{"formula": "Nb4MnRu", "sg": "Amm2", "xc": "AM05", "remark": "doubtful: it includes the strain energy of another functional's geometry", "relative energy E_rel (reference: Pmmn ordering) [meV/atom]": 2.027}
{"formula": "K2ZrTaO6", "sg": "Fm-3m", "xc": "DFT (PBEsol)", "bulk modulus B0 [GPa]": 167}
{"formula": "gamma-MoNi3", "xc": "GAM", "ΔEf [eV atom⁻¹]": -0.01}
{"formula": "calcium tellurite (CaTeO3)", "sg": "P2_1/c", "xc": "GW (G0W0 from PBEsol)", "theoretical Eg^dir [eV]": 5.096}
{"formula": "theta-Al2Cu", "case": "-0.75% uniaxial strain along [100]", "xc": "EAM (force field)", "strain energy Es [meV/atom]": 0.400, "uniaxial stress (tension positive) [GPa]": -1.163}
{"formula": "Sc2ZrNiCu2Ga3", "sg": "Imm2", "xc": "SevenNet-0 (machine-learned potential)", "ΔEf [eV atom⁻¹]": -0.56}
{"formula": "AlSeF", "sg": "P-1", "xc": "r2SCAN+D3(BJ)", "shear modulus (VRH average) [GPa]": 13.94, "polycrystalline Young's modulus (Hill) [GPa]": 35.92, "Poisson's ratio νH in the Hill approximation": 0.288}
{"formula": "downeyite (selenious anhydride)", "xc": "GAM", "median of the optical transition energies [eV]": 6.675}
{"formula": "RhAgRu6", "sg": "P2/m", "xc": "DFT (r2SCAN)", "theoretical bandgap [eV]": 0.00}
{"formula": "CuSnO2", "sg": "C2/m", "case": "-4.5% biaxial strain in the (010) plane", "xc": "r2SCAN+D3(BJ)", "magnetization M [μB per atom]": 0.00}
{"formula": "nickelous oxide (NiO)", "sg": "R-3m", "case": "+1.5% uniaxial strain along [1-100], other dimensions held", "xc": "DFT (PBEsol)", "remark": "doubtful", "CBM effective mass [m_0]": 0.92}
{"formula": "U3RuRh2Sn3", "sg": "P-6", "xc": "PBEsol+SOC", "magnetization M [μB per atom]": 0.53}
{"formula": "AuPS2", "sg": "Pm", "xc": "rev-vdW-DF2", "shear modulus (VRH average) [GPa]": 15.47, "polycrystalline Young's modulus (Hill) [GPa]": 39.50, "Poisson's ratio νH in the Hill approximation": 0.277}
{"formula": "MgBePbGeAs4", "sg": "C2", "xc": "DFT (r2SCAN)", "remark": "doubtful", "CBM effective mass [m_0]": 0.18}
{"formula": "VF3Cl", "sg": "Pm-3m", "xc": "PET-OMat-S (machine-learned potential)", "average volume per atom [A^3/atom]": 13.4}
{"formula": "1T-PtS2", "sg": "P-3m1", "xc": "r2SCAN+D3(BJ)-ATM", "average volume per atom [A^3/atom]": 19.0, "observed": "volume = 18.26 Å³/atom (diffraction)"}
{"formula": "Ga5ScN6", "sg": "Pmm2", "case": "on the lattice of Ga5AlN6", "xc": "DFT (PBEsol)", "shear modulus (VRH average) [GPa]": 79.28, "polycrystalline Young's modulus (Hill) [GPa]": 212.5, "Poisson's ratio νH in the Hill approximation": 0.340, "longitudinal acoustic velocity (polycrystalline average) [km/s]": 7.452, "polycrystalline shear wave velocity [km/s]": 3.667}
{"formula": "2H-molybdenum(IV) telluride", "case": "+1.5% biaxial strain in the (11-20) plane, other dimensions held", "xc": "r2SCAN+rVV10", "remark": "doubtful", "CBM effective mass [m_0]": 0.55}
{"formula": "CrCl6", "sg": "P-31m", "xc": "mTASK", "N(E) within ~0.2 eV of EF [states/eV per atom]": 0.739, "largest atomic spin magnetic moment [μB]": 2.789}
{"formula": "rock salt strontium monoxide", "case": "+3% biaxial strain in the (110) plane, other dimensions held", "xc": "DD-r2SCANH", "theoretical bandgap [eV]": 5.82, "observed": "unstrained SrO (Fm-3m): band gap = 5.8 eV"}
{"formula": "ScPtAgAl", "sg": "F-43m", "xc": "DFT (PBEsol)", "N(E) within ~0.2 eV of EF [states/eV per atom]": 0.469, "average electron speed at the Fermi level [10⁵ m/s]": 5.714, "shear modulus (VRH average) [GPa]": 32.97, "polycrystalline Young's modulus (Hill) [GPa]": 91.75, "elastic stiffness constant C11 [GPa]": 166.2, "elastic stiffness constant C12 [GPa]": 127.7}
{"formula": "ordered Hf0.25Zr0.75TiGe", "sg": "Amm2", "case": "-2.4% biaxial strain in the (010) plane", "xc": "PET-OMat-S (machine-learned potential)", "strain energy Es [meV/atom]": 19.83, "average in-plane stress (tensile positive) [GPa]": -7.610}
{"formula": "ordered In0.8Al0.2P0.2Sb0.8", "sg": "Imm2", "xc": "PET-OMAD-S (machine-learned potential)", "ΔEf [eV atom⁻¹]": -0.10}
{"formula": "SrAuP", "sg": "P-6m2", "xc": "DFT (r2SCAN)", "ΔEf [eV atom⁻¹]": -1.05}
{"formula": "PtAl5", "sg": "P-3m1", "xc": "rev-vdW-DF2", "average volume per atom [A^3/atom]": 16.1}
{"formula": "Sr2CaMgCl8", "sg": "Cmmm", "case": "+2% biaxial strain in the (100) plane", "xc": "TM", "average volume per atom [A^3/atom]": 29.5}
{"formula": "ordered CuZn0.5Cd0.5GaS3", "sg": "P1", "case": "+2.4% biaxial strain in the (001) plane", "xc": "r2SCAN+D3(BJ)", "average volume per atom [A^3/atom]": 20.1}
{"formula": "TiPtSi2", "sg": "Pmmm", "case": "-2% uniaxial strain along [010]", "xc": "DFT (PBEsol)", "theoretical bandgap [eV]": 0.00}
{"formula": "Pd2AgSb", "sg": "P4/mmm", "xc": "hybrid DFT (HSE06)", "remark": "doubtful: it includes the strain energy of another functional's geometry", "ΔEf [eV atom⁻¹]": -0.40}
{"formula": "Ti2Ta2Nb2C3", "sg": "C2/m", "case": "+1.5% uniaxial strain along [100]", "xc": "DFT (r2SCAN)", "a [Å]": 11.10, "b-axis length [Å]": 3.116, "c [Å]": 7.421, "D_calc [g/cm3]": 9.117, "avg. NN distance rNN [Å]": 2.154, "minimum first-shell coordination distance d_min of C [Å]": 2.146}
{"formula": "zinc blende mercury(II) sulfide", "case": "+2.4% uniaxial strain along [110]", "xc": "DFT (r2SCAN)", "D_calc [g/cm3]": 7.344, "avg. NN distance rNN [Å]": 2.576, "minimum first-shell coordination distance d_min of S [Å]": 2.576, "longest S–X distance (X = first-shell neighbor) [Å]": 2.578, "strain averaged over the two transverse directions [%]": -0.928, "observed": "unstrained HgS (metacinnabar (α', cubic), F-43m): density = 7.7 g/cm³"}
{"formula": "Ta2Pt2SiGe", "sg": "Pm", "xc": "DFT (r2SCAN)", "N(E) within ~0.2 eV of EF [states/eV per atom]": 0.340}